Mo3Mn3B4 in Amm2 was studied in r²SCAN, where its ΔEf equals -0.4 eV/atom. Within r2SCAN+rVV10, TlBS2 in R-3c is found to have a ΔEf of -0.5 eV/atom. Within r²SCAN, MgCdZn2O4 in Pmn21 is found to have a ΔEf of -1.8 eV/atom. Within r2SCAN+rVV10, Rb2Cd2Si2O7 in P-31m is found to have a ΔEf of -2.3 eV/atom. In experiments on Bi2Se3 (R-3m), the formation enthalpy is -145.5 kJ/mol (298.15 K, selected average of experimental determinations). Within r2SCAN+rVV10, paraguanajuatite (Bi2Se3) is found to have a ΔEf of -0.4 eV/atom. ScMn6Sn4Ge2 in P6/mmm was studied in r²SCAN, where its ΔEf equals -0.2 eV/atom. Chevrel phase LiMo6Se8 in R-3 was studied in r²SCAN, where its ΔEf equals -0.7 eV/atom. Within r²SCAN, ScAlGe in Cmcm is found to have a ΔEf of -0.6 eV/atom. Ca2ZrO4 in Pbca was studied in r²SCAN, where its ΔEf equals -3.5 eV/atom. Experiment gives Sc2Co (I4/mcm) a formation enthalpy of -80.2 kJ/mol, or -0.277 eV per atom (give or take 0.02, by direct synthesis calorimetry). Sc2Co in I4/mcm was studied in r2SCAN+rVV10, where its ΔEf equals -0.1 eV/atom. Within r2SCANh, chalcopyrite MgSiP2 is found to have a ΔEf of -0.5 eV/atom. Within r²SCAN, Fe8Co2Ga in R3m is found to have a ΔEf of -0.1 eV/atom.